First-principles data

| Compound | Space group | System | Theory | Remark | Result | observed |
|---|---|---|---|---|---|---|
| Ir2 La1 P2 Sr1 | P-3m1 | - | SCAN | doubtful: it includes the strain energy of another functional's geometry | formation energy -1.13 eV/atom | - |
| TaV3C4 | Pm-3m | - | PET-OMAD-S (machine-learned potential) | without LO-TO splitting | highest zone-center phonon frequency 770 cm-1 | - |
| SrCaCdTeO6 | Cm | on the lattice of SrCaMgTeO6 | PBEsol | - | lowest optical phonon at the zone centre (negative if imaginary) -30.99 cm⁻¹; mean electronic relative permittivity 4.194; long-wavelength refractive index (mean over directions) 2.048 | - |
| Al5C3N | P63mc | -2% biaxial strain in the (0001) plane | r2SCAN | without LO-TO splitting | highest zone-center phonon frequency 896 cm-1 | unstrained Al5C3N (P63mc): highest zone-centre phonon = 855 cm⁻¹ (powder, Raman backscattering) |
| Hf1 Sn1 Te4 | C2/m | - | r2SCAN+D3(BJ) | without LO-TO splitting | highest zone-center phonon frequency 175 cm-1 | - |
| PtGe3Se4Te4 | Cm | - | LDA | - | calculated band gap 0.00 eV | - |
| Br4 I2 K2 Te1 | I4/m | - | PBEsol | - | static dielectric constant 10.0 | - |
| Au1 Ca2 Cl1 O2 | R-3m | same cell size and shape as Ca2AuO2Br | r2SCAN | - | mean distance to the nearest neighbour 2.287 Å; mean distance from the Cl site to its 18 nearest neighbours 3.462 Å | - |
| S6 Sn1 Ti1 Zr1 | Cm | biaxial ε∥ = -0.8%, (001) plane | r2SCAN+D3(BJ) | - | energy relative to the unstrained cell 0.834 meV/atom; mean in-plane stress, positive in tension -0.768 GPa | - |
| Al1 Ga3 N3 Sb1 | Cm | biaxial ε∥ = -2.4%, (001) plane | r2SCAN | - | lowest optical phonon at the zone centre (negative if imaginary) 117.4 cm⁻¹ | - |
| SnO2 | Ama2 | - | HSE06+BSE | - | binding energy of the lowest direct exciton 1.167 eV; energy of the lowest bright exciton 2.973 eV; refractive index at 589 nm with excitons 1.865 | SnO2 (rutile, P42/mnm): exciton binding energy = 0.033 eV (single crystal, 1.3 K, Rydberg of series n = 2 to 5, exciton absorption series), refractive index = 2 (approximate) |
| CsRbSr2Bi2 | P4mm | - | LAK | - | hole mass (harmonic mean over directions) 0.878 m_e | - |
| As2 Ba1 Hf1 | P6_3/mmc | - | PBEsol | - | formation energy -1.09 eV/atom | - |
| Ga3 In1 S2 Te4 | P1 | - | HSE06 | doubtful: it includes the strain energy of another functional's geometry | energy of mixing from Ga2STe2 and In2STe2 in the Cc structure 3.183 meV/atom | - |
| Cd1 Pb4 S1 Te4 | R3m | - | LDA | - | volume 29.3 Å³/atom | - |
| Au3 Cd1 | Pm-3m | - | PBEsol | - | phonon-limited resistivity at 300 K 5.7 μΩ cm | - |